Simulation summary

barium iridium lead germanide (Ba5IrPbGe) in #69 | r2SCAN | volume 38.4 Å³ per atom
L21 TiMnRh2 | r2SCAN | volume 14.3 Å³ per atom
zirconium platinum germanide (Zr3Pt4Ge4) in #71 | r2SCAN | volume 17.2 Å³ per atom
cesium copper mercury telluride (CsCuHgTe2) in #119 | r2SCAN | volume 32.5 Å³ per atom
lanthanum copper silicide (LaCu4Si4) in #63, no spin | r2SCAN | volume 15.6 Å³ per atom
TlF2 in C2/c | r2SCAN+rVV10 | volume 17.4 Å³ per atom
sodium cobalt manganese oxide (NaCo2MnO6) in #8 | r2SCAN+U | volume 11.7 Å³ per atom
manganese rhenium oxide (MnReO4) in #2 | r2SCAN+U | volume 11.4 Å³ per atom
uranium hafnium telluride (UHfTe3) in #63 | PBE | volume 29.4 Å³ per atom
thallium copper zirconium telluride (Tl2Cu2ZrTe4) in #132 | r2SCAN | volume 30.2 Å³ per atom
CsZn4As3 in P4/mmm | PBE | volume 24.1 Å³ per atom [measured: volume 23.08 Å³/atom (200 K, diffraction)]
Cs2Zn3GaP4 in C222 | r2SCAN | volume 24.1 Å³ per atom